Calculated properties

Q: What does BLYP give for tetragonal CaCuNiP2 (I-4m2, No. 119)?
A: The V/N is 15.9 Å^3/atom.

Task: estimate the PET-MAD-S 1.6 (machine-learned potential) result for trigonal Co2Ni2SnGe (P3m1, No. 156) (at 5 GPa).
Answer: V/N 12.0 Å^3/atom

Q: What does DFT-PBE give for orthorhombic Ta2Ru3Co3 (Pmmm, No. 47)?
A: The V/N is 13.5 Å^3/atom.

Task: estimate the Stillinger-Weber (force field) result for Cd2ZnS2Se (Imm2).
Answer: V/N 24.1 Å^3/atom

Q: What does DFT-PBE give for monoclinic MnFe4Pt2Ni3 (Pm, No. 6) (+1% [010] uniaxial strain)?
A: The magnetic moment is 1.72 μB/atom.

Task: estimate the DFT-PBEsol result for trigonal MnFe2Ni9 (P-3m1, No. 164) (ε_biax = -1.5% in the (0001) plane).
Answer: V/N 10.4 Å^3/atom

Q: What does DFT-PBEsol give for tetragonal WCo3PtNi3 (P-4m2, No. 115) (-2% [110] uniaxial strain)?
A: The magnetic moment is 0.39 μB/atom.

Q: What does rev-vdW-DF2 give for trigonal Ge2Sc2S5 (P-3m1, No. 164)?
A: The effective mass of electrons is 0.38 m0.

Q: What does revPBE give for cubic Lu6AuHg (Pm-3, No. 200)?
A: The density of states within about 0.2 eV of the Fermi energy is 1.127 states/eV per atom.

Task: estimate the DFT (r2SCAN) result for B2 TiCo (Pm-3m, No. 221).
Answer: second-order elastic constant C12 104.5 GPa, second-order elastic constant C44 89.78 GPa, maximum spin magnetic moment on a single atom 1.364 μB, Poisson's ratio (Hill) 0.269, speed of sound (longitudinal, polycrystalline) 6.457 km/s and transverse sound velocity v_t of the polycrystalline aggregate 3.627 km/s
In experiments on it, the C12 is 129 GPa (rectangular parallelepiped resonance) and the C44 is 68 GPa (rectangular parallelepiped resonance).

Task: estimate the DFT-PBE result for CaSrZr2O6 (P4/mmm).
Answer: V/N 14.3 Å^3/atom

Task: estimate the GFN1-xTB (tight binding) result for zinc-blende AlP (F-43m).
Answer: V/N 21.5 Å^3/atom